First-principles data

* zirconium tantalum tungsten silicide ZrTaWSi₆ (P2): RPBE calculated band gap 0.00 eV
* CdZnSe2 (P3m1), on the lattice of CdZnS2: r2SCAN meta-GGA calculated band gap 1.52 eV [experimental value: unstrained CdZnSe2 (alloy, F-43m): band gap 2.1 eV (experimental value quoted from Adachi's 2009 compilation)]